Simulation summary

Within PBEsol, trigonal ordered Sc0.25Al0.75N (space group P3m1) is found to have a volume per atom of 11.4 A^3/atom.

Within revTPSS, hexagonal Al3Cu3Ir2 (space group P-62m) is found to have a volume per atom of 13.7 A^3/atom.

Pt2Au3 (space group R-3m) (-1% biaxial strain in the (0001) plane) was studied in HSE06, where its volume per atom equals 16.3 A^3/atom.

Within r²SCAN, trigonal CdScKF6 (space group P312) is found to have a volume per atom of 17.3 A^3/atom.

Within MACE-MPA-0 (machine-learned potential), hexagonal VTiTa4N6 (space group P-6) is found to have a volume per atom of 10.7 A^3/atom.

Within LDA, cubic Cr2V (space group Fd-3m) is found to have a volume per atom of 11.8 A^3/atom.

orthorhombic Al3NiRh2Ti2Hf (space group Amm2) was studied in AM05, where its volume per atom equals 15.0 A^3/atom.

triclinic As2OSeS (space group P1) was studied in HSE06 (remark: doubtful: the cells may differ in a second way, such as a distortion that only some of them made, so their differences needn't come from the stated change), where its volume per atom equals 24.1 A^3/atom.

Within r2SCAN+SOC, tetragonal Al2TiW5 (space group P-4m2) is found to have a volume per atom of 15.4 A^3/atom.

Within r²SCAN, CsRbTe (space group P4/nmm) (+1.5% biaxial strain in the (001) plane) is found to have a volume per atom of 56.9 A^3/atom.

In3AlO6 (space group R-3) was studied in r2SCAN+D3(BJ), where its volume per atom equals 11.7 A^3/atom.

hexagonal ZnTe (space group P6_3mc) (under an applied pressure of 2 GPa) was studied in r²SCAN, where its volume per atom equals 27.5 A^3/atom. Experiment gives ZnTe (P63mc) at ambient pressure a volume of 27.59 Å³/atom (diffraction).